Simulation summary

HSE predicts that the PtFe₈ (100) surface (space group I4/mmm, No. 139) (d_slab = 8.6 Å) has a magnetic moment per atom of 2.72 Bohr magnetons per atom.
optPBE-vdW predicts that a sheet of Si₂Se has an E_vac − E_VBM of 4.90 eV.
PET-OMat-S (machine-learned potential) predicts that the Ir₂DySi₂ (100) surface (space group I4/mmm, No. 139) (d_slab = 4.0 Å) has a specific surface energy of 1.92 J m⁻².
HISS+SOC gives a (010) film of ScSr₂SbO₆ (~11 Å thick) a computed bandgap energy of 4.44 eV.
SG4 predicts that Nb substituting for Zr (15-fold site) in Zr3IrN (space group Cmcm) (1 in 18) (remark: doubtful: it includes the strain energy of another functional's geometry) has a substitution energy E_sub of 0.72 eV.
HSE predicts that Al on the vanadium site (Al_V) in scheelite-type VScO₄ (1 of 8 replaced) has a computed widest gap in the density of states around EF of 2.632 eV, a computed energy gap between occupied and unoccupied states of 0.000 eV, a total spin moment ms of the cell of 2 Bohr magnetons and a highest spin moment of any atom of 0.377 Bohr magnetons. As measured, undoped VScO4 (I41/amd) has an optical gap of 3.49 eV (77 K, lowest band of the luminescence excitation spectrum).
r²SCAN gives Mn on the B site (Mn_B) in chalcopyrite CuBS₂ (1 of 8 replaced) a total spin moment ms of the cell of 4 Bohr magnetons and a highest spin moment of any atom of 3.857 Bohr magnetons.
r²SCAN gives In₃Fe₂Sr (space group Cmcm, No. 63) (remark: not the ground state) a density of electronic states g(E) within roughly 0.4 eV on either side of the Fermi level of 0.617 states/eV per atom, a degree of spin polarisation around EF of -42.83 % and a highest spin moment of any atom of 2.837 Bohr magnetons.